Computed values

When AcTiO3 (R-3m) is calculated with r²SCAN+U, the V/N is 13.0 Å^3/atom.
When Be2(PO4)F (P21, #4) is calculated with r²SCAN, the E_form is -2.85 eV per atom.
We ran r²SCAN+rVV10 on Cs2SrCaCl6 (Fm-3m) and found that its V/N is 33.1 Å^3/atom.
We ran HSE06 on Cs2PdC2 (P-3m1, #164) and found that its calculated band gap is 2.58 eV.
When Li2LuScO4 (P2/c) (ion: Li, by: vacancy) is calculated with the learned potential PET-MAD (on structures that it relaxed and DFT didn't), the vacancy-mediated Li migration barrier (MLIP) is 0.67 eV and the Li vacancy migration barrier for 3D diffusion (machine-learning potential) is 0.73 eV.
In the lab, LiMgP (F-43m) shows a band gap of 2.43 eV (optical). When LiMgP (P-43m) is calculated with HISS, the calculated E_g (HISS) is 2.59 eV and the calculated HISS minimum direct gap minus fundamental gap is 0.00 eV.
We ran PBE against the same mixture on NaCaC9 (P-3m1, #164) (compare: mixture) and found that its PBE decomposition energy E_d (compound minus competing-phase mixture) is 26 meV/atom.
When Ca3As4 (Fdd2, #43) is calculated with r²SCAN, the E_form is -1.11 eV per atom.